DFT results

Task: estimate the SCAN result for MgZnHF3 [Cmcm] (remark: doubtful: it includes the strain energy of another functional's geometry).
Answer: E_form -2.38 eV/atom

Q: What does r2SCAN meta-GGA give for rhombohedral K4PBr [R-3m, rhombohedral]?
A: The E_form is -0.88 eV/atom.

Q: What does DFT (PBE) give for cubic HfCo2 [Fd-3m, cubic] (external pressure of 3 GPa) (remark: without LO-TO splitting)?
A: The highest-frequency Γ mode without LO–TO splitting is 327 cm-1.

Q: What does DFT (PBE) give for tetragonal EuPdPtAs2 [P4/nmm, tetragonal] (+3% (001) biaxial strain, out-of-plane dimension fixed)?
A: The largest local spin magnetic moment μ_spin is 6.514 μ_B, the E(ε) − E(0) is 19.95 meV atom⁻¹ and the mean biaxial stress (tension positive) is 5.160 GPa.

Q: What does PET-OMat-S (machine-learned potential) give for orthorhombic ordered Ge0.5Si0.5O2 [Cmmm, orthorhombic] (-2% uniaxial strain parallel to [001])?
A: The average volume per atom is 8.8 A^3/atom.

Task: estimate the DFT (PBE) result for tetragonal Hf2SiN4 [I-42d, tetragonal] (ε_biax = -1.2% in the (001) plane).
Answer: average volume per atom 12.3 A^3/atom

Task: estimate the r²SCAN+rVV10 result for monoclinic PtPdNi2Si4 [Pm, monoclinic].
Answer: density of states N(E) averaged over approximately EF ± 0.2 eV 0.283 states/eV per atom

Q: What does PET-OMat-S (machine-learned potential) give for orthorhombic Pb4Ti2Sb2O13 [Imm2, orthorhombic] (ε_biax = +1.5% in the (100) plane)?
A: The average volume per atom is 14.3 A^3/atom.

Q: What does DFT (PBE) give for cubic zinc telluride?
A: The average volume per atom is 29.5 A^3/atom.
In experiments on ZnTe (F-43m), the volume is 28.22 Å³/atom (diffraction).

Q: What does SCAN give for KSbS2 [C2/c] (+3.38% shear strain between [001] and [010])?
A: The electron band mass is 0.49 m_e.

Task: estimate the PET-MAD-S 1.6 (machine-learned potential) result for trigonal PbSiCSn [P3m1, trigonal].
Answer: elastic constant C44 14.59 GPa

Q: What does DFT (PBEsol) give for GaAlSb2 [R3m] (+1% biaxial strain in the (0001) plane) (remark: without LO-TO splitting)?
A: The highest-frequency Γ mode without LO–TO splitting is 314 cm-1.

Q: What does DFT (PBE) give for BiSbSeTe2 [Imm2] (+1.5% uniaxial strain along [100])?
A: The average volume per atom is 31.4 A^3/atom.

Task: estimate the DFT-LDA result for trigonal Sn2SbAuTe5 [P3m1, trigonal].
Answer: average volume per atom 28.0 A^3/atom

Q: What does DFT-LDA give for rhombohedral CrMoN2 [R-3m, rhombohedral] (with the lattice vectors of CrNbN2)?
A: The total magnetic moment per atom is 0.55 μ_B/atom.

Q: What does DFT (PBE) give for orthorhombic Au2In [Amm2, orthorhombic] (ε_biax = -3% in the (001) plane)?
A: The average volume per atom is 20.1 A^3/atom.

Task: estimate the PET-OMat-S (machine-learned potential) result for monoclinic RbFeTe2 [C2/c, monoclinic] (ε_biax = +1.5% in the (100) plane).
Answer: average volume per atom 35.8 A^3/atom

Task: estimate the PBE+D3(BJ) result for trigonal ordered In0.5Ga0.5S0.25Se0.75 [P3m1, trigonal] (ε_biax = +1% in the (0001) plane) (remark: without LO-TO splitting).
Answer: highest-frequency Γ mode without LO–TO splitting 282 cm-1

Task: estimate the MACE-MPA-0 (machine-learned potential) result for rhombohedral PtFe [R-3m, rhombohedral] (ε_biax = -1% in the (0001) plane) (remark: not the ground state).
Answer: average volume per atom 13.9 A^3/atom
Experimentally, unstrained PtFe (P4/mmm) has a volume of 13.80 Å³/atom (diffraction).

Q: What does DFT (PBEsol) give for Y2GeO5 [C2/c] (+2.4% biaxial strain in the (100) plane)?
A: The a-axis lattice constant is 14.63 Å, the lattice parameter b is 6.963 Å, the c lattice constant is 10.64 Å, the mass density is 4.774 g/cm3, the ⟨dNN⟩ is 1.924 Å and the minimum first-shell distance around Y is 2.199 Å.
Experimentally, Y2GeO5 (C2/c) has b = 6.829 Å (300 K, powder XRD, on the paper's own axes). Experimentally, unstrained Y2GeO5 (phase not stated) has a density of 4.83 g/cm³.

Q: What does DFT (PBEsol) give for monoclinic Mg3Cu5O8 [Pm, monoclinic]?
A: The average volume per atom is 11.4 A^3/atom.

Q: What does DFT (PBE) give for cubic ordered V3Ge0.5Si0.5 [Pm-3, cubic] (+0.5% uniaxial strain parallel to [001])?
A: The density of states N(E) averaged over approximately EF ± 0.2 eV is 1.415 states/eV per atom, the E(ε) − E(0) is 0.111 meV atom⁻¹ and the σ (uniaxial, tension positive) is 0.870 GPa.

Task: estimate the DFT-LDA result for rhombohedral ordered InSb0.8As0.2 [R3m, rhombohedral] (remark: doubtful).
Answer: density of states N(E) averaged over approximately EF ± 0.2 eV 0.033 states/eV per atom

Q: What does DFT (PBEsol) give for CuMnTe2 [R-3m] (remark: doubtful: it includes the strain energy of another functional's geometry)?
A: The E_form is -0.01 eV/atom.

Task: estimate the PBE+D3 result for LaAlO3 [I4/mcm].
Answer: average volume per atom 11.0 A^3/atom
Experimentally, LaAlO3 (Pm-3m) has a volume of 11.11 Å³/atom (diffraction).

Q: What does PET-OMat-S (machine-learned potential) give for tetragonal Bi2ScAlO6 [P4/mmm, tetragonal] (external pressure of 6 GPa)?
A: The average volume per atom is 11.8 A^3/atom.

Task: estimate the SevenNet-0 (machine-learned potential) result for monoclinic Co3NiC2 [Pm, monoclinic] (ε_biax = -1.2% in the (001) plane).
Answer: average volume per atom 9.2 A^3/atom

Task: estimate the DFT (PBEsol) result for Bi2RuFeO6 [R3] (+4.5% shear strain between [1-100] and [0001]).
Answer: density of states N(E) averaged over approximately EF ± 0.2 eV 0.692 states/eV per atom, spin polarization ratio near the Fermi energy 13.15 %, largest local spin magnetic moment μ_spin 3.577 μ_B, E(ε) − E(0) 3.474 meV atom⁻¹ and shearing stress (τ) 1.978 GPa

Task: estimate the PBE+D3(BJ) result for GaAs [P63/mmc] (on the lattice of AlAs).
Answer: computed E_gap 0.00 eV
When GaAs (phase not stated) is measured, the band gap is 1.42 eV (approximate, undoped).

Task: estimate the DFT (PBEsol) result for L21 MnRh2Ge.
Answer: total magnetic moment per atom 1.15 μ_B/atom
When it is measured, the saturation moment per atom is 1.155 μB (saturation magnetisation).

Q: What does PBE+D3(BJ) give for cubic BaB6 (barium hexaboride) [Pm-3m, cubic] (ε_biax = -1.2% in the (110) plane) (remark: without LO-TO splitting)?
A: The highest-frequency Γ mode without LO–TO splitting is 1151 cm-1.

Q: What does r2SCAN meta-GGA give for tetragonal SrAl2HfO6 [P4/mmm, tetragonal]?
A: The hole effective mass mh* harmonically averaged over directions is 0.874 m_e.